First-principles data

DFT (LDA) run on AlCuAg (F-43m) finished: volume per atom = 16.0 Å³ per atom
PBEsol+D3(BJ) run on ordered Ga0.5Al0.5Sb (P-4m2), +2.4% biaxial strain in the (001) plane finished: volume per atom = 28.7 Å³ per atom
PET-OMAD-S (machine-learned potential) run on TiTa2NbC4 (I-4m2) finished: volume per atom = 10.7 Å³ per atom
DFT-PBE run on AlB2N2P (P3m1), +1.5% biaxial strain in the (0001) plane finished: volume per atom = 10.0 Å³ per atom
PET-OMat-S (machine-learned potential) run on ordered Hf0.5Zr0.5NbN2 (Cmmm) finished: volume per atom = 11.5 Å³ per atom
PET-MAD-S 1.6 (machine-learned potential) run on InAl2N3 (P3m1) finished: volume per atom = 12.1 Å³ per atom
vdW-DF-cx run on anatase hafnium oxide finished: volume per atom = 14.0 Å³ per atom [experiment: HfO2 (P21/c): volume 11.53 Å³/atom (diffraction)]
WC run on B4 zinc oxide, +0.8% biaxial strain in the (0001) plane finished: volume per atom = 12.0 Å³ per atom [experiment: unstrained ZnO (P63mc): volume 11.80 Å³/atom (diffraction)]